CuRh2Se4 (Fd-3m), at 20 GPa
functional: LDA
density of states within about 0.4 eV of the Fermi level: 0.399 states/eV per atom

WSSe, sheet
functional: PET-OMat-S (machine-learned potential)
lowest optical phonon at the zone centre (negative if imaginary): 197.1 cm⁻¹

Al1 Zr2 (I4/mcm)
functional: PBEsol
lattice constant a: 6.785 Å
lattice constant c: 5.319 Å
density: 5.681 g/cm³
mean distance to the nearest neighbour: 2.818 Å
shortest distance from Zr to its first shell of neighbours: 2.898 Å
longest distance from Zr to its first shell of neighbours: 3.649 Å
lab value: a = 6.854, c = 5.501 Å (powder, X-ray diffraction); Al1 Zr2 (phase not stated): density 5.654 g/cm³ (X-ray density)

Cl3 In4 P3 (P-1)
functional: optB88-vdW
volume: 25.8 Å³/atom

Mg5 S4 Se1 (Cm)
functional: PBEsol
remark: doubtful
hole mass (harmonic mean over directions): 0.944 m_e

zincblende indium(III) phosphide (F-43m)
functional: PBEsol
bulk modulus: 66 GPa
lab value: bulk modulus 71 GPa (cubic)

bromargyrite (silver(I) bromide), at 4 GPa
functional: r2SCAN
lattice constant a: 5.645 Å
density: 6.932 g/cm³
mean distance to the nearest neighbour: 2.823 Å
shortest distance from Ag to its first shell of neighbours: 2.823 Å
longest distance from Ag to its first shell of neighbours: 2.823 Å
change in volume: -6.986 %
lab value: AgBr (Fm-3m) at ambient pressure: density 6.47 g/cm³ (single crystal, 293 K); AgBr (cubic, Fm-3m) at ambient pressure: a = 5.78 Å

Fe1 Ta1 (Cmmm)
functional: PBE+rVV10L
theoretical band gap: 0.00 eV

CaZn2 (P6/mmm), -2% biaxial strain in the (0001) plane
functional: r2SCAN
volume: 21.4 Å³/atom

W2SeTe3 (P3m1)
functional: PBE+D3(BJ)
lattice constant a: 3.443 Å
lattice constant c: 13.50 Å
density: 9.942 g/cm³
mean distance to the nearest neighbour: 2.665 Å
shortest distance from W to its first shell of neighbours: 2.560 Å
longest distance from W to its first shell of neighbours: 2.724 Å

Hf1 N3 Nb2 (P-3m1)
functional: PBE
density of states within about 0.2 eV of the Fermi level: 0.429 states/eV per atom

CeNi4Al (Cmmm)
functional: rSCAN
theoretical band gap: 0.00 eV

W3ZrS4Te4 (P3m1)
functional: r2SCAN+D3(BJ)
formation energy: -0.62 eV/atom

CuPt-ordered Ga2PAs
functional: PBE
volume: 22.4 Å³/atom

B3 N4 Sb1 (Imm2), at 3 GPa
functional: rVV10
theoretical band gap: 0.00 eV

Sn5Ge3Si4 (P3m1), -4.5% uniaxial strain along [1-100]
functional: GFN1-xTB (tight binding)
volume: 26.6 Å³/atom